At the DFT-PBEsol level, NbMnIrNi (No. 25) (uniaxially strained by -0.5% along [100]) shows a magnetic moment of 0.00 μB/atom.
At the LDA+U level, Ba2NiCrO6 (No. 123) shows an average DOS within approximately ±0.2 eV of the Fermi level of 0.418 states/eV per atom, a spin polarization near EF of -13.94 % and a maximum site-projected spin moment of 0.761 μB.
According to GW (G0W0 from PBE), BaSrHfTiO6 (No. 25) has a calculated band gap of 4.32 eV.
According to PW91, Cd2SSe (R-3m) (remark: doubtful) has an average DOS within approximately ±0.2 eV of the Fermi level of 0.102 states/eV per atom.
According to DFT-r2SCAN, wurtzite ZnSe (P63mc) has a Tm of 1628 K, a polycrystalline shear modulus in the Voigt-Reuss-Hill approximation of 30.13 GPa, a VRH-averaged elastic modulus E of 78.36 GPa, a C11 of 108.0 GPa and a C12 of 49.29 GPa. In the lab, it shows a melting point of 1793 K (wurtzite). In the lab, ZnSe (F-43m) shows a shear modulus of 29.1 GPa and a Young's modulus of 69.6 GPa.
According to PET-OMat-S (machine-learned potential), Y2In3N5 (I4/mmm) has a B0 of 150 GPa.
At the DFT-PBE level, PtCo3Ge2Si2 (Amm2) shows an average DOS within approximately ±0.2 eV of the Fermi level of 0.616 states/eV per atom, a spin polarization near EF of -46.03 % and a maximum site-projected spin moment of 0.505 μB.
At the MACE-MPA-0 (machine-learned potential) level, Hg7SSe6 (No. 44) (remark: without LO-TO splitting) shows a highest optical phonon frequency at Γ of 221 cm⁻¹.
At the DFT-PBEsol level, monteponite (CdO) shows a B0 of 146 GPa. When it is measured, the bulk modulus is 148 GPa (monteponite, 298 K, isothermal, K' fixed at 4).
At the PET-OMat-S (machine-learned potential) level, In2AlN2P (No. 6) shows a polycrystalline shear modulus in the Voigt-Reuss-Hill approximation of 42.05 GPa and a VRH-averaged elastic modulus E of 110.4 GPa.
At the DFT-HSE06 level, Sr2FeNbO6 (P4/mmm) shows a maximum site-projected spin moment of 4.248 μB.
At the DFT-PBEsol level, Pb3Si5 (No. 38) shows a B0 of 52 GPa.